Simulation summary

DFT (r2SCAN) gives CaGeN$_2$ [I$\bar{4}$2d] a strongest Raman line of 541 cm-1, a strongest Raman line percent of area of 63, a strongest Raman line efficiency of 290 ×10⁻⁹ per cm per sr, a total Raman efficiency of 460 ×10⁻⁹ per cm per sr and a mean electronic permittivity of 5.19.
r²SCAN+rVV10 and r²SCAN predicts that NaSnP [P6$_3$mc] has a strongest Raman line of 313 cm-1, a strongest Raman line percent of area of 52, a strongest Raman line efficiency of 1300 ×10⁻⁹ per cm per sr, a total Raman efficiency of 2500 ×10⁻⁹ per cm per sr and a mean electronic permittivity of 9.00.
DFT (r2SCAN) predicts that Li$_2$SrGeS$_4$ [I$\bar{4}$2m] has a strongest Raman line of 367 cm-1, a strongest Raman line percent of area of 57, a strongest Raman line efficiency of 810 ×10⁻⁹ per cm per sr, a total Raman efficiency of 1400 ×10⁻⁹ per cm per sr and a mean electronic permittivity of 4.54.
DFT (r2SCAN) predicts that Cs$_2$LiPO$_4$ [Cmc2$_1$] has a strongest Raman line of 917 cm-1, a strongest Raman line percent of area of 34, a strongest Raman line efficiency of 31 ×10⁻⁹ per cm per sr, a total Raman efficiency of 91 ×10⁻⁹ per cm per sr and a mean electronic permittivity of 2.65.
r²SCAN+rVV10 and r²SCAN gives Ca$_2$MgSb$_2$ [Cmc2$_1$] a strongest Raman line of 80 cm-1, a strongest Raman line percent of area of 30, a strongest Raman line efficiency of 1900 ×10⁻⁹ per cm per sr, a total Raman efficiency of 6400 ×10⁻⁹ per cm per sr and a mean electronic permittivity of 9.24.
r²SCAN+rVV10 and r²SCAN gives MgGaAlTe$_3$Se [P1] a strongest Raman line of 102 cm-1, a strongest Raman line percent of area of 31, a strongest Raman line efficiency of 2600 ×10⁻⁹ per cm per sr, a total Raman efficiency of 8500 ×10⁻⁹ per cm per sr and a mean electronic permittivity of 6.72.
DFT (r2SCAN) predicts that Li$_4$Ga$_3$Si$_3$O$_{12}$Br [P$\bar{4}$3n] has a strongest Raman line of 544 cm-1, a strongest Raman line percent of area of 70, a strongest Raman line efficiency of 69 ×10⁻⁹ per cm per sr, a total Raman efficiency of 100 ×10⁻⁹ per cm per sr and a mean electronic permittivity of 2.57.
DFT (r2SCAN) predicts that bixbyite In$_2$O$_3$ [Ia$\bar{3}$] has a strongest Raman line of 304 cm-1, a strongest Raman line percent of area of 26, a strongest Raman line efficiency of 38 ×10⁻⁹ per cm per sr, a total Raman efficiency of 140 ×10⁻⁹ per cm per sr and a mean electronic permittivity of 4.32. Experiment gives In2O3 (Ia-3) an electronic permittivity of 4.08 (single crystal).
DFT (r2SCAN) gives NaB(OH)4 [P212121] a strongest Raman line of 3286 cm-1, a strongest Raman line percent of area of 31, a strongest Raman line efficiency of 75 ×10⁻⁹ per cm per sr, a total Raman efficiency of 240 ×10⁻⁹ per cm per sr and a mean electronic permittivity of 2.28.
r²SCAN+rVV10 and r²SCAN predicts that PbS [Pnma] has a strongest Raman line of 130 cm-1, a strongest Raman line percent of area of 51, a strongest Raman line efficiency of 37000 ×10⁻⁹ per cm per sr, a total Raman efficiency of 72000 ×10⁻⁹ per cm per sr and a mean electronic permittivity of 11.53. When PbS (Fm-3m) is measured, the electronic permittivity is 17.9 (298 K).
DFT (r2SCAN) predicts that AlPO$_4$ [I$\bar{4}$] has a strongest Raman line of 305 cm-1, a strongest Raman line percent of area of 60, a strongest Raman line efficiency of 38 ×10⁻⁹ per cm per sr, a total Raman efficiency of 64 ×10⁻⁹ per cm per sr and a mean electronic permittivity of 2.09. Experiment gives AlPO4 (P3221) an electronic permittivity of 2.32 (in the basal plane, optical value quoted from Weber's handbook).
DFT (r2SCAN) gives Ta$_2$O$_5$ [C2/m] a strongest Raman line of 63 cm-1, a strongest Raman line percent of area of 41, a strongest Raman line efficiency of 2800 ×10⁻⁹ per cm per sr, a total Raman efficiency of 6800 ×10⁻⁹ per cm per sr and a mean electronic permittivity of 4.70. Experimentally, Ta2O5 (phase not stated) has an electronic permittivity of 4.8.
DFT (r2SCAN) predicts that Nb2Te3O11 [P21212] has a strongest Raman line of 681 cm-1, a strongest Raman line percent of area of 31, a strongest Raman line efficiency of 1100 ×10⁻⁹ per cm per sr, a total Raman efficiency of 3500 ×10⁻⁹ per cm per sr and a mean electronic permittivity of 4.49.
DFT (r2SCAN) predicts that YAG (Y$_3$Al$_5$O$_{12}$) [Ia$\bar{3}$d] has a strongest Raman line of 783 cm-1, a strongest Raman line percent of area of 18, a strongest Raman line efficiency of 11 ×10⁻⁹ per cm per sr, a total Raman efficiency of 62 ×10⁻⁹ per cm per sr and a mean electronic permittivity of 3.40. As measured, it has an electronic permittivity of 3.5 (garnet).
DFT (r2SCAN) predicts that half-Heusler ScRhTe has a strongest Raman line of 169 cm-1, a strongest Raman line percent of area of 96, a strongest Raman line efficiency of 41000 ×10⁻⁹ per cm per sr, a total Raman efficiency of 42000 ×10⁻⁹ per cm per sr and a mean electronic permittivity of 15.08.
r²SCAN+rVV10 and r²SCAN gives Na(CH$_4$ON$_2$)Cl·H$_2$O [C2] a strongest Raman line of 64 cm-1, a strongest Raman line percent of area of 25, a strongest Raman line efficiency of 110 ×10⁻⁹ per cm per sr, a total Raman efficiency of 460 ×10⁻⁹ per cm per sr and a mean electronic permittivity of 2.31.
DFT (r2SCAN) predicts that Ba$_3$In(BO$_3$)$_3$ [R$\bar{3}$] has a strongest Raman line of 331 cm-1, a strongest Raman line percent of area of 15, a strongest Raman line efficiency of 23 ×10⁻⁹ per cm per sr, a total Raman efficiency of 160 ×10⁻⁹ per cm per sr and a mean electronic permittivity of 3.24.
DFT (r2SCAN) predicts that Li$_2$GeF$_6$ [P321] has a strongest Raman line of 619 cm-1, a strongest Raman line percent of area of 66, a strongest Raman line efficiency of 37 ×10⁻⁹ per cm per sr, a total Raman efficiency of 57 ×10⁻⁹ per cm per sr and a mean electronic permittivity of 2.04.
r²SCAN+rVV10 and r²SCAN predicts that Ga$_2$Te$_5$ [Cc] has a strongest Raman line of 116 cm-1, a strongest Raman line percent of area of 26, a strongest Raman line efficiency of 44000 ×10⁻⁹ per cm per sr, a total Raman efficiency of 170000 ×10⁻⁹ per cm per sr and a mean electronic permittivity of 13.03.
r²SCAN+rVV10 and r²SCAN gives ordered GeSe$_{0.5}$S$_{0.5}$ [P2$_1$/m] a strongest Raman line of 191 cm-1, a strongest Raman line percent of area of 40, a strongest Raman line efficiency of 24000 ×10⁻⁹ per cm per sr, a total Raman efficiency of 60000 ×10⁻⁹ per cm per sr and a mean electronic permittivity of 11.80.
r²SCAN+rVV10 and r²SCAN gives Ag$_2$Al$_2$Te$_3$Se [C2] a strongest Raman line of 152 cm-1, a strongest Raman line percent of area of 31, a strongest Raman line efficiency of 1100 ×10⁻⁹ per cm per sr, a total Raman efficiency of 3700 ×10⁻⁹ per cm per sr and a mean electronic permittivity of 7.27.
DFT (r2SCAN) predicts that SrO2 [Pnma] has a strongest Raman line of 883 cm-1, a strongest Raman line percent of area of 55, a strongest Raman line efficiency of 130 ×10⁻⁹ per cm per sr, a total Raman efficiency of 240 ×10⁻⁹ per cm per sr and a mean electronic permittivity of 2.97.
r²SCAN+rVV10 and r²SCAN predicts that GeS2 [P42/nmc] has a strongest Raman line of 356 cm-1, a strongest Raman line percent of area of 68, a strongest Raman line efficiency of 3300 ×10⁻⁹ per cm per sr, a total Raman efficiency of 4900 ×10⁻⁹ per cm per sr and a mean electronic permittivity of 5.63.
DFT (r2SCAN) gives Na$_3$Ca$_3$GaP$_4$ [P6$_3$mc] a strongest Raman line of 157 cm-1, a strongest Raman line percent of area of 48, a strongest Raman line efficiency of 1300 ×10⁻⁹ per cm per sr, a total Raman efficiency of 2800 ×10⁻⁹ per cm per sr and a mean electronic permittivity of 6.70.